DFT results

Y2Ni2Te (space group P-6m2), -2% biaxial strain in the (0001) plane by HSE06 -> mean atomic volume 22 Å^3/atom
rhombohedral Sn2Pb3Se2Te3 (space group R3m, #160) by r²SCAN+rVV10 -> mean atomic volume 31 Å^3/atom
Pd5Mg (space group Cmmm) by PET-OMat-S (machine-learned potential) -> mean atomic volume 15 Å^3/atom
orthorhombic Au5Ag (space group Cmmm, #65) by EAM (force field) -> mean atomic volume 17 Å^3/atom
TiV3C4 (space group Pmm2) by HSE06 -> mean atomic volume 12 Å^3/atom
trirutile-type MgTa2O6, (001) biaxial strain, ε = -3% by r2SCAN -> mean atomic volume 11 Å^3/atom; vs observed: unstrained MgTa2O6 (P42/mnm): volume = 11.38 Å³/atom (diffraction)
tetragonal Rh3Pt3Au2Zn4 (space group I4/mmm, #139), -0.8% [001] uniaxial strain by HSE06 -> mean atomic volume 15 Å^3/atom
Pb2Ge2STe3 (space group R3m) by HSE06 -> mean atomic volume 29 Å^3/atom
WCu6Sn (space group P4/mmm) by PBEsol -> mean atomic volume 13 Å^3/atom
rhombohedral ReB2 (space group R-3m, #166), (10-10) biaxial strain, ε = +1.6% by HSE06 -> mean atomic volume 9 Å^3/atom; vs observed: unstrained ReB2 (P63/mmc): volume = 9.08 Å³/atom (diffraction)
wurtzite AlAs (space group P63mc), +2.4% uniaxial strain along [0001] by GFN1-xTB (tight binding) -> mean atomic volume 22 Å^3/atom; vs observed: unstrained AlAs (F-43m): volume = 22.67 Å³/atom (diffraction)
monoclinic PbSnSSe (space group Cm, #8) by HSE06 -> mean atomic volume 28 Å^3/atom
rhombohedral K3SbSe3 (space group R3m, #160) by r2SCAN -> mean atomic volume 34 Å^3/atom; vs observed: K3SbSe3 (P213): volume = 33.51 Å³/atom (diffraction)
C11b Cr2Al (space group I4/mmm), +1% uniaxial strain along [100] by HSE12 -> mean atomic volume 12 Å^3/atom
Cd3ZnIn2 (space group P4/mmm) by PET-OMat-S (machine-learned potential) (remark: doubtful: it relaxed to a cell whose proportions differ from the given one's by over 8%) -> mean atomic volume 23 Å^3/atom
trigonal SrMg2Sb2 (space group P-3m1, #164) by B3LYP -> mean atomic volume 31 Å^3/atom; vs observed: volume = 29.96 Å³/atom (diffraction)
trigonal AgAlS2 (space group P3m1, #156), (11-20) biaxial strain, ε = -0.8% by PET-OMAD-S+D3(BJ) (machine-learned potential) -> mean atomic volume 17 Å^3/atom; vs observed: unstrained AgAlS2 (P3m1): volume = 18.14 Å³/atom (diffraction)
tetragonal Ti2AuNi3Al2 (space group P-4m2, #115) by PBEsol -> mean atomic volume 13 Å^3/atom
monoclinic Ta3RuCN3 (space group Pm, #6) by PBEsol -> mean atomic volume 11 Å^3/atom
Cs2AgCl7 (space group I4/mmm), +0.8% uniaxial strain along [001] by LDA -> mean atomic volume 27 Å^3/atom
hexagonal WSn (space group P6/mmm, #191) by TPSS -> mean atomic volume 21 Å^3/atom
trigonal Sc2HfPt2 (space group P-3m1, #164) by PET-MAD-S 1.6 (machine-learned potential) -> mean atomic volume 20 Å^3/atom
trigonal ordered GaP0.5As0.5 (space group P3m1, #156), (0001) biaxial strain, ε = -1% by PBEsol -> mean atomic volume 21 Å^3/atom
tetragonal Zn5Cu4 (space group I4/mmm, #139) by r²SCAN+D3(BJ) -> mean atomic volume 12 Å^3/atom